Simulation summary

Within rSCAN, GaAlSTeSe (space group #1) (biaxial ε∥ = -0.5%, (100) plane) is found to have a me* of 0.32 m0.

zirconium titanate (ZrTiO4) (space group #47) (-2.4% [010] uniaxial strain) was studied in PBE0, where its calculated energy gap equals 4.2 eV. In the lab, unstrained ZrTiO4 (alloy, Pbcn) shows a band gap of 3.65 eV (diffuse reflectance at room temperature).

Within LDA, B2 WMo (space group Pm-3m) is found to have a volume of 15 A^3/atom.

Li3In2 (space group #166) was studied in PBEsol, where its DOS within ~0.2 eV of EF equals 0.207 states/eV per atom.

Within HSE06, Mn2Se3 (space group R-3) is found to have a DOS within ~0.2 eV of EF of 0.403 states/eV per atom and a largest on-site spin moment of 3.804 Bohr magnetons.

C4H8Cl2N8Zn (space group #14) (under 3 GPa) was studied in r²SCAN+D3(BJ), where its unit cell dimension a equals 4.770 Å, its unit-cell edge length b equals 13.37 Å, its lattice parameter c equals 14.42 Å, its density ρ equals 2.199 g/cm^3, its avg. NN distance rNN equals 1.233 Å and its minimum first-shell distance around Cl equals 2.212 Å. Experimentally, C4H8Cl2N8Zn (P21/c) has a = 4.931, b = 14.616, c = 15.503 Å (single crystal, 293 K, single-crystal X-ray diffraction, on the paper's own axes).

CuF3 (space group C2/m) was studied in LDA (remark: doubtful: a missing or small moment may come from starting with too little spin, or none), where its calculated energy gap equals 0.0 eV.

Ni2TlSe2 (space group #139) was studied in PBEsol, where its volume equals 19 A^3/atom. In the lab, it shows a volume of 20.28 Å³/atom (diffraction).